Computed values

Calculations on Cu3Sn4 (C2/m) with GGA-PBEsol yield a ρ of 8.016 g/cm³, an avg. NN distance rNN of 2.598 Å, a cell parameter a of 7.364 Å, a b of 4.291 Å, a unit cell dimension c of 9.061 Å and a β (conventional cell) of 105.6 degrees. With r²SCAN, we obtain for ZrTa3Ge2 (Fmm2) a ρ of 12.38 g/cm³, an avg. NN distance rNN of 2.683 Å, a cell parameter a of 5.264 Å, a b of 8.964 Å, a unit cell dimension c of 8.864 Å and a Ge-site bond length averaged over the 10 nearest neighbours of 2.696 Å. Calculations on Ba1 Pd1 Sn3 (#107) with r²SCAN yield a ρ of 7.299 g/cm³, an avg. NN distance rNN of 2.873 Å, a cell parameter a of 4.926 Å, a unit cell dimension c of 11.25 Å and an avg. 1NN shell distance (Sn site) of 2.698 Å. When Ba1 Pd1 Sn3 (I4mm) is measured, a = 4.879 Å (X-ray powder diffraction). Calculations on As4 Be1 Mg1 Sn2 (#82) with r²SCAN yield a ρ of 4.771 g/cm³, an avg. NN distance rNN of 2.414 Å, a cell parameter a of 5.809 Å, a unit cell dimension c of 11.77 Å and a Mg-site bond length averaged over the 4 nearest neighbours of 2.582 Å. Calculations on Ba2 Cu1 Si1 (#160) with r²SCAN yield a ρ of 4.080 g/cm³, an avg. NN distance rNN of 2.925 Å, a cell parameter a of 4.404 Å, a unit cell dimension c of 26.62 Å and a Cu-site bond length averaged over the 3 nearest neighbours of 2.543 Å. With GGA-PBEsol, we obtain for Cd1 Na2 S1 Sn1 Te3 (#8) a ρ of 4.496 g/cm³, an avg. NN distance rNN of 2.663 Å, a cell parameter a of 8.317 Å, a b of 8.842 Å, a unit cell dimension c of 7.466 Å and a β (conventional cell) of 111.4 degrees. Calculations on Au2 Hg1 Si1 Te4 (#121) with r²SCAN yield a ρ of 7.596 g/cm³, an avg. NN distance rNN of 2.644 Å, a cell parameter a of 6.353 Å, a unit cell dimension c of 12.27 Å and an Au-site bond length averaged over the 4 nearest neighbours of 2.724 Å. With r²SCAN, we obtain for Na3H2F (P-3m1) a ρ of 1.901 g/cm³, an avg. NN distance rNN of 2.350 Å, a cell parameter a of 3.333 Å, a unit cell dimension c of 8.168 Å and a Na-site bond length averaged over the 6 nearest neighbours of 2.358 Å. Calculations on hydrogen (#194) (at p = 2 GPa) with HSE06+D3 yield a ρ of 0.221 g/cm³, an avg. NN distance rNN of 0.742 Å, a smallest first-neighbour distance of hydrogen of 0.742 Å and a distance from H to its farthest first-shell neighbor of 0.742 Å. As measured, H2 (solid, P63/mmc) at ambient pressure has a density of 86.48 kg/m³ (13.803 K, at the triple point). Calculations on Cd6S5Te (Cm) with r²SCAN yield a ρ of 4.957 g/cm³, an avg. NN distance rNN of 2.564 Å, a cell parameter a of 22.00 Å, a b of 4.239 Å, a unit cell dimension c of 7.329 Å and a β (conventional cell) of 109.3 degrees. With r²SCAN, we obtain for In1 Mg3 (#194) a ρ of 3.511 g/cm³, an avg. NN distance rNN of 3.148 Å, a cell parameter a of 6.299 Å, a unit cell dimension c of 5.169 Å and a Mg-site bond length averaged over the 12 nearest neighbours of 3.155 Å. With r²SCAN, we obtain for Ta3W (Cmcm) a ρ of 17.34 g/cm³, an avg. NN distance rNN of 2.810 Å, a cell parameter a of 6.539 Å, a b of 9.220 Å, a unit cell dimension c of 4.618 Å and a Ta-site bond length averaged over the 8 nearest neighbours of 2.832 Å. Calculations on Cu1 In3 Pd2 (#123) with r²SCAN yield a ρ of 9.984 g/cm³, an avg. NN distance rNN of 2.812 Å, a cell parameter a of 3.311 Å, a unit cell dimension c of 9.419 Å and a Cu-site bond length averaged over the 8 nearest neighbours of 2.799 Å. Calculations on Cd3AsBr2Cl (Pm) with GGA-PBEsol yield a ρ of 4.273 g/cm³, an avg. NN distance rNN of 2.576 Å, a cell parameter a of 7.134 Å, a b of 4.461 Å, a unit cell dimension c of 7.418 Å and a β (conventional cell) of 91.09 degrees. With r²SCAN, we obtain for Br1 Cl4 I1 Rb2 S1 (#107) a ρ of 3.316 g/cm³, an avg. NN distance rNN of 2.686 Å, a cell parameter a of 7.447 Å, a unit cell dimension c of 9.960 Å and a Rb-site bond length averaged over the 12 nearest neighbours of 3.666 Å. Calculations on Br1 F4 I3 Pb4 (#107) with r2SCAN+rVV10 yield a ρ of 7.445 g/cm³, an avg. NN distance rNN of 2.794 Å, a cell parameter a of 5.923 Å, a unit cell dimension c of 17.36 Å and an avg. 1NN shell distance (Pb site) of 2.542 Å. With r²SCAN, we obtain for Pb3 Se4 Sn1 (#123) a ρ of 7.566 g/cm³, an avg. NN distance rNN of 3.051 Å, a cell parameter a of 4.339 Å, a unit cell dimension c of 12.31 Å and a Se-site bond length averaged over the 6 nearest neighbours of 3.071 Å. With r²SCAN, we obtain for Al2 Ir1 Mo1 Ru2 (#107) a ρ of 10.98 g/cm³, an avg. NN distance rNN of 2.589 Å, a cell parameter a of 4.187 Å, a unit cell dimension c of 18.79 Å, a mean separation ⟨d⟩ between iridium and its 13 closest neighbors of 2.748 Å and a mean separation ⟨d⟩ between ruthenium and its 13 closest neighbors of 2.754 Å. With HSE06, we obtain for Au3 Bi1 K1 Na2 Sb1 (#160) a ρ of 7.607 g/cm³, an avg. NN distance rNN of 2.994 Å, a cell parameter a of 5.934 Å, a unit cell dimension c of 21.62 Å and a Bi-site bond length averaged over the 3 nearest neighbours of 2.788 Å. With r²SCAN, we obtain for Ba1 La2 Te5 Zn1 (#140) a ρ of 6.143 g/cm³, an avg. NN distance rNN of 2.941 Å, a cell parameter a of 8.859 Å, a unit cell dimension c of 15.41 Å and an avg. 1NN shell distance (Te site) of 2.970 Å. Calculations on Si1 Zn4 (#121) with r²SCAN yield a ρ of 5.700 g/cm³, an avg. NN distance rNN of 2.474 Å, a cell parameter a of 5.801 Å, a unit cell dimension c of 5.014 Å and a Zn-site bond length averaged over the 2 nearest neighbours of 2.493 Å. With r²SCAN, we obtain for Co1 Hg2 Ni1 (#123) (remark: not the ground state) a ρ of 13.85 g/cm³, an avg. NN distance rNN of 2.714 Å, a cell parameter a of 3.061 Å, a unit cell dimension c of 6.639 Å and a Hg-site bond length averaged over the 12 nearest neighbours of 2.839 Å. Calculations on ZrPdAg2 (I4/mmm) with r²SCAN yield a ρ of 9.803 g/cm³, an avg. NN distance rNN of 2.842 Å, a cell parameter a of 4.019 Å, a unit cell dimension c of 8.669 Å and a Pd-site bond length averaged over the 12 nearest neighbours of 2.918 Å. With r2SCAN+rVV10, we obtain for Ge1 In4 S1 Te6 (#164) a ρ of 6.257 g/cm³, an avg. NN distance rNN of 2.879 Å, a cell parameter a of 4.181 Å, a unit cell dimension c of 23.31 Å and an In-site bond length averaged over the 6 nearest neighbours of 2.948 Å. Calculations on Cd3HgSb4As3P (R3m) with r²SCAN yield a ρ of 7.055 g/cm³, an avg. NN distance rNN of 2.785 Å, a cell parameter a of 7.750 Å, a unit cell dimension c of 17.38 Å, a mean separation ⟨d⟩ between arsenic and its 6 closest neighbors of 2.846 Å and a mean separation ⟨d⟩ between phosphorus and its 6 closest neighbors of 2.793 Å. With HSE06, we obtain for S6 Te1 Zn7 (#44) a ρ of 4.372 g/cm³, an avg. NN distance rNN of 2.369 Å, a cell parameter a of 3.913 Å, a b of 27.41 Å, a unit cell dimension c of 5.507 Å and a mean separation ⟨d⟩ between sulfur and its 4 closest neighbors of 2.363 Å. With rVV10, we obtain for InGa3Te4I4 (P1) a ρ of 5.062 g/cm³, an avg. NN distance rNN of 2.657 Å, a cell parameter a of 8.125 Å, a b of 8.246 Å, a unit cell dimension c of 8.515 Å and a mean separation ⟨d⟩ between indium and its 4 closest neighbors of 2.845 Å. Calculations on Cr3 V5 (#155) with r²SCAN yield a ρ of 6.718 g/cm³, an avg. NN distance rNN of 2.384 Å, a cell parameter a of 6.648 Å, a unit cell dimension c of 7.957 Å, a mean separation ⟨d⟩ between chromium and its 12 closest neighbors of 2.668 Å and a mean separation ⟨d⟩ between vanadium and its 12 closest neighbors of 2.650 Å. With GGA-PBEsol, we obtain for Ag2 Mg2 P4 Sr3 (#164) a ρ of 4.337 g/cm³, an avg. NN distance rNN of 2.719 Å, a cell parameter a of 4.324 Å, a unit cell dimension c of 15.40 Å and a Mg-site bond length averaged over the 4 nearest neighbours of 2.617 Å. With HSE06, we obtain for Al2STe2 (I41md) a ρ of 3.290 g/cm³, an avg. NN distance rNN of 2.385 Å, a cell parameter a of 7.447 Å, a unit cell dimension c of 12.42 Å and an avg. 1NN shell distance (Al site) of 2.218 Å. Calculations on Ge1 La2 Rh3 (#166) with r²SCAN yield a ρ of 9.618 g/cm³, an avg. NN distance rNN of 2.710 Å, a cell parameter a of 5.726 Å and a La-site bond length averaged over the 16 nearest neighbours of 3.239 Å. With r2SCAN+D3(BJ), we obtain for Cu2 P1 S8 Sb1 (#5) a ρ of 3.019 g/cm³, an avg. NN distance rNN of 2.154 Å, a cell parameter a of 12.32 Å, a b of 8.732 Å, a unit cell dimension c of 5.644 Å and a β (conventional cell) of 103.6 degrees.